Computed values

When ZnThN<sub>2</sub> (space group R-3m, No. 166) is calculated with PBEsol, harmonic, the lowest Γ-point optical phonon frequency (PBEsol, negative if imaginary) is 104 1/cm, the highest Γ-point phonon frequency without LO-TO splitting (PBEsol) is 732 1/cm, the minimum phonon wavenumber over wave vectors that double the unit cell (DFT-PBEsol, negative when imaginary) is 26 1/cm, the PBEsol frequency of the most unstable phonon mode (negative, or 0 if no mode is unstable) is 0 1/cm, the highest phonon frequency calculated with PBEsol is 813 1/cm and the average phonon frequency (PBEsol) is 297 1/cm.

We ran PBEsol, harmonic on MoBeGe (space group Cmcm, No. 63) (element: Ge) and found that its lowest Γ-point optical phonon frequency (PBEsol, negative if imaginary) is 157 1/cm, its highest Γ-point phonon frequency without LO-TO splitting (PBEsol) is 836 1/cm, its minimum phonon wavenumber over wave vectors that double the unit cell (DFT-PBEsol, negative when imaginary) is 92 1/cm, its PBEsol frequency of the most unstable phonon mode (negative, or 0 if no mode is unstable) is 0 1/cm, its highest phonon frequency calculated with PBEsol is 838 1/cm and its average phonon frequency (PBEsol) is 325 1/cm.

When Hf<sub>6</sub>ZnSb<sub>2</sub> (space group P-62m, No. 189) (element: Sb) is calculated with PBEsol, harmonic, the lowest Γ-point optical phonon frequency (PBEsol, negative if imaginary) is 86 1/cm, the highest Γ-point phonon frequency without LO-TO splitting (PBEsol) is 257 1/cm, the minimum phonon wavenumber over wave vectors that double the unit cell (DFT-PBEsol, negative when imaginary) is 55 1/cm, the PBEsol frequency of the most unstable phonon mode (negative, or 0 if no mode is unstable) is 0 1/cm, the highest phonon frequency calculated with PBEsol is 273 1/cm and the average phonon frequency (PBEsol) is 133 1/cm.

When CsCl-type ScRh is calculated with PBEsol, harmonic, the lowest Γ-point optical phonon frequency (PBEsol, negative if imaginary) is 196 1/cm, the highest Γ-point phonon frequency without LO-TO splitting (PBEsol) is 196 1/cm, the minimum phonon wavenumber over wave vectors that double the unit cell (DFT-PBEsol, negative when imaginary) is 131 1/cm, the PBEsol frequency of the most unstable phonon mode (negative, or 0 if no mode is unstable) is 0 1/cm, the highest phonon frequency calculated with PBEsol is 329 1/cm and the average phonon frequency (PBEsol) is 178 1/cm.

When CaAl2ThO6 (space group Pmn21) is calculated with PBEsol, harmonic, the lowest Γ-point optical phonon frequency (PBEsol, negative if imaginary) is 85 1/cm, the highest Γ-point phonon frequency without LO-TO splitting (PBEsol) is 738 1/cm, the minimum phonon wavenumber over wave vectors that double the unit cell (DFT-PBEsol, negative when imaginary) is 74 1/cm, the PBEsol frequency of the most unstable phonon mode (negative, or 0 if no mode is unstable) is 0 1/cm, the highest phonon frequency calculated with PBEsol is 746 1/cm and the average phonon frequency (PBEsol) is 383 1/cm.

When LiY<sub>2</sub>AgS<sub>4</sub> (space group P2/m, No. 10) (element: Ag) is calculated with PBEsol, harmonic, the lowest Γ-point optical phonon frequency (PBEsol, negative if imaginary) is -15 1/cm, the highest Γ-point phonon frequency without LO-TO splitting (PBEsol) is 293 1/cm, the minimum phonon wavenumber over wave vectors that double the unit cell (DFT-PBEsol, negative when imaginary) is -32 1/cm, the PBEsol frequency of the most unstable phonon mode (negative, or 0 if no mode is unstable) is -32 1/cm and the highest phonon frequency calculated with PBEsol is 336 1/cm.

We ran PBEsol, harmonic on LaPd2Ge2 (space group I4/mmm) (element: Ge) and found that its lowest Γ-point optical phonon frequency (PBEsol, negative if imaginary) is 50 1/cm, its highest Γ-point phonon frequency without LO-TO splitting (PBEsol) is 229 1/cm, its minimum phonon wavenumber over wave vectors that double the unit cell (DFT-PBEsol, negative when imaginary) is 21 1/cm, its PBEsol frequency of the most unstable phonon mode (negative, or 0 if no mode is unstable) is 0 1/cm, its highest phonon frequency calculated with PBEsol is 234 1/cm and its average phonon frequency (PBEsol) is 130 1/cm.

When Pd<sub>2</sub>Be<sub>2</sub>Ge (space group I4/mmm, No. 139) (element: Ge) is calculated with PBEsol, harmonic, the lowest Γ-point optical phonon frequency (PBEsol, negative if imaginary) is 113 1/cm, the highest Γ-point phonon frequency without LO-TO splitting (PBEsol) is 601 1/cm, the minimum phonon wavenumber over wave vectors that double the unit cell (DFT-PBEsol, negative when imaginary) is -43 1/cm, the PBEsol frequency of the most unstable phonon mode (negative, or 0 if no mode is unstable) is -46 1/cm and the highest phonon frequency calculated with PBEsol is 639 1/cm.

When potassium niobate (KNbO<sub>3</sub>) (space group Pnma, No. 62) is calculated with PBEsol, harmonic, the lowest Γ-point optical phonon frequency (PBEsol, negative if imaginary) is 99 1/cm, the highest Γ-point phonon frequency without LO-TO splitting (PBEsol) is 887 1/cm, the minimum phonon wavenumber over wave vectors that double the unit cell (DFT-PBEsol, negative when imaginary) is 73 1/cm, the PBEsol frequency of the most unstable phonon mode (negative, or 0 if no mode is unstable) is 0 1/cm, the highest phonon frequency calculated with PBEsol is 887 1/cm and the average phonon frequency (PBEsol) is 317 1/cm. When KNbO3 (orthorhombic perovskite, Amm2) is measured, the highest zone-centre phonon is 601 cm⁻¹ (ceramic, Raman).

When TlAgSe (space group P4/nmm) is calculated with PBEsol, harmonic, the lowest Γ-point optical phonon frequency (PBEsol, negative if imaginary) is 33 1/cm, the highest Γ-point phonon frequency without LO-TO splitting (PBEsol) is 145 1/cm, the minimum phonon wavenumber over wave vectors that double the unit cell (DFT-PBEsol, negative when imaginary) is -6 1/cm and the highest phonon frequency calculated with PBEsol is 148 1/cm.

We ran PBEsol, harmonic on Ca<sub>4</sub>Rh<sub>6</sub>TlP<sub>6</sub> (space group Im-3m, No. 229) and found that its lowest Γ-point optical phonon frequency (PBEsol, negative if imaginary) is 59 1/cm, its highest Γ-point phonon frequency without LO-TO splitting (PBEsol) is 379 1/cm, its minimum phonon wavenumber over wave vectors that double the unit cell (DFT-PBEsol, negative when imaginary) is 53 1/cm, its PBEsol frequency of the most unstable phonon mode (negative, or 0 if no mode is unstable) is 0 1/cm, its highest phonon frequency calculated with PBEsol is 379 1/cm and its average phonon frequency (PBEsol) is 207 1/cm.

When hexagonal Pd<sub>2</sub>Ge is calculated with PBEsol, harmonic, the lowest Γ-point optical phonon frequency (PBEsol, negative if imaginary) is 63 1/cm, the highest Γ-point phonon frequency without LO-TO splitting (PBEsol) is 239 1/cm, the minimum phonon wavenumber over wave vectors that double the unit cell (DFT-PBEsol, negative when imaginary) is 33 1/cm, the PBEsol frequency of the most unstable phonon mode (negative, or 0 if no mode is unstable) is 0 1/cm, the highest phonon frequency calculated with PBEsol is 272 1/cm and the average phonon frequency (PBEsol) is 145 1/cm.

We ran PBEsol, harmonic on Y<sub>2</sub>Au<sub>2</sub>Sn (space group P4<sub>2</sub>/mnm, No. 136) and found that its lowest Γ-point optical phonon frequency (PBEsol, negative if imaginary) is 42 1/cm, its highest Γ-point phonon frequency without LO-TO splitting (PBEsol) is 191 1/cm, its minimum phonon wavenumber over wave vectors that double the unit cell (DFT-PBEsol, negative when imaginary) is 36 1/cm, its PBEsol frequency of the most unstable phonon mode (negative, or 0 if no mode is unstable) is 0 1/cm, its highest phonon frequency calculated with PBEsol is 191 1/cm and its average phonon frequency (PBEsol) is 104 1/cm.

When La<sub>2</sub>Al (space group P6<sub>3</sub>/mmc, No. 194) is calculated with PBEsol, harmonic, the lowest Γ-point optical phonon frequency (PBEsol, negative if imaginary) is 45 1/cm, the highest Γ-point phonon frequency without LO-TO splitting (PBEsol) is 228 1/cm, the minimum phonon wavenumber over wave vectors that double the unit cell (DFT-PBEsol, negative when imaginary) is -44 1/cm, the PBEsol frequency of the most unstable phonon mode (negative, or 0 if no mode is unstable) is -44 1/cm and the highest phonon frequency calculated with PBEsol is 231 1/cm.

We ran PBEsol, harmonic on Cs<sub>2</sub>LiAlCl<sub>6</sub> (space group Fm-3m, No. 225) and found that its lowest Γ-point optical phonon frequency (PBEsol, negative if imaginary) is 59 1/cm, its highest Γ-point phonon frequency without LO-TO splitting (PBEsol) is 337 1/cm, its minimum phonon wavenumber over wave vectors that double the unit cell (DFT-PBEsol, negative when imaginary) is 40 1/cm, its PBEsol frequency of the most unstable phonon mode (negative, or 0 if no mode is unstable) is 0 1/cm, its highest phonon frequency calculated with PBEsol is 372 1/cm and its average phonon frequency (PBEsol) is 146 1/cm.

We ran PBEsol, harmonic on Mg<sub>2</sub>ThSiN<sub>4</sub> (space group I-42m, No. 121) and found that its lowest Γ-point optical phonon frequency (PBEsol, negative if imaginary) is 123 1/cm, its highest Γ-point phonon frequency without LO-TO splitting (PBEsol) is 744 1/cm, its minimum phonon wavenumber over wave vectors that double the unit cell (DFT-PBEsol, negative when imaginary) is 22 1/cm, its PBEsol frequency of the most unstable phonon mode (negative, or 0 if no mode is unstable) is 0 1/cm, its highest phonon frequency calculated with PBEsol is 859 1/cm and its average phonon frequency (PBEsol) is 406 1/cm.

When BeCo<sub>2</sub>O<sub>4</sub> (space group Fd-3m, No. 227) is calculated with PBEsol, harmonic, the lowest Γ-point optical phonon frequency (PBEsol, negative if imaginary) is 254 1/cm, the highest Γ-point phonon frequency without LO-TO splitting (PBEsol) is 689 1/cm, the minimum phonon wavenumber over wave vectors that double the unit cell (DFT-PBEsol, negative when imaginary) is 153 1/cm, the PBEsol frequency of the most unstable phonon mode (negative, or 0 if no mode is unstable) is 0 1/cm, the highest phonon frequency calculated with PBEsol is 727 1/cm and the average phonon frequency (PBEsol) is 483 1/cm.

We ran PBEsol, harmonic on PrCd3 (space group Fm-3m) and found that its lowest Γ-point optical phonon frequency (PBEsol, negative if imaginary) is 91 1/cm, its highest Γ-point phonon frequency without LO-TO splitting (PBEsol) is 142 1/cm, its minimum phonon wavenumber over wave vectors that double the unit cell (DFT-PBEsol, negative when imaginary) is 38 1/cm, its frequency of the strongest phonon instability calculated with PBEsol (imaginary shown as negative, 0 if no mode is unstable) is 0 1/cm, its highest phonon frequency calculated with PBEsol is 156 1/cm and its average phonon frequency (PBEsol) is 93 1/cm.

We ran PBEsol, harmonic on YAu<sub>2</sub>Si<sub>2</sub> (space group I4/mmm, No. 139) (element: Au) and found that its lowest Γ-point optical phonon frequency (PBEsol, negative if imaginary) is 55 1/cm, its highest Γ-point phonon frequency without LO-TO splitting (PBEsol) is 487 1/cm, its minimum phonon wavenumber over wave vectors that double the unit cell (DFT-PBEsol, negative when imaginary) is 46 1/cm, its PBEsol frequency of the most unstable phonon mode (negative, or 0 if no mode is unstable) is 0 1/cm, its highest phonon frequency calculated with PBEsol is 487 1/cm and its average phonon frequency (PBEsol) is 172 1/cm.

When MgRu<sub>2</sub>P<sub>2</sub> (space group I4/mmm, No. 139) (element: Mg) is calculated with PBEsol, harmonic, the lowest Γ-point optical phonon frequency (PBEsol, negative if imaginary) is 156 1/cm, the highest Γ-point phonon frequency without LO-TO splitting (PBEsol) is 519 1/cm, the minimum phonon wavenumber over wave vectors that double the unit cell (DFT-PBEsol, negative when imaginary) is 79 1/cm, the PBEsol frequency of the most unstable phonon mode (negative, or 0 if no mode is unstable) is 0 1/cm, the highest phonon frequency calculated with PBEsol is 519 1/cm and the average phonon frequency (PBEsol) is 251 1/cm.

We ran PBEsol, harmonic on Li<sub>2</sub>LaAg (space group Cmcm, No. 63) (element: La) and found that its lowest Γ-point optical phonon frequency (PBEsol, negative if imaginary) is 45 1/cm, its highest Γ-point phonon frequency without LO-TO splitting (PBEsol) is 348 1/cm, its minimum phonon wavenumber over wave vectors that double the unit cell (DFT-PBEsol, negative when imaginary) is 27 1/cm, its PBEsol frequency of the most unstable phonon mode (negative, or 0 if no mode is unstable) is 0 1/cm, its highest phonon frequency calculated with PBEsol is 352 1/cm and its average phonon frequency (PBEsol) is 182 1/cm.

We ran PBEsol, harmonic on Sc<sub>2</sub>TcIn (space group P4/mmm, No. 123) and found that its lowest Γ-point optical phonon frequency (PBEsol, negative if imaginary) is 114 1/cm, its highest Γ-point phonon frequency without LO-TO splitting (PBEsol) is 284 1/cm, its minimum phonon wavenumber over wave vectors that double the unit cell (DFT-PBEsol, negative when imaginary) is 47 1/cm, its PBEsol frequency of the most unstable phonon mode (negative, or 0 if no mode is unstable) is 0 1/cm, its highest phonon frequency calculated with PBEsol is 285 1/cm and its average phonon frequency (PBEsol) is 161 1/cm.

We ran PBEsol, harmonic on rock-salt manganese mononitride (space group Fm-3m, No. 225) and found that its lowest Γ-point optical phonon frequency (PBEsol, negative if imaginary) is 352 1/cm, its highest Γ-point phonon frequency without LO-TO splitting (PBEsol) is 388 1/cm, its minimum phonon wavenumber over wave vectors that double the unit cell (DFT-PBEsol, negative when imaginary) is -86 1/cm, its PBEsol frequency of the most unstable phonon mode (negative, or 0 if no mode is unstable) is -86 1/cm and its highest phonon frequency calculated with PBEsol is 526 1/cm.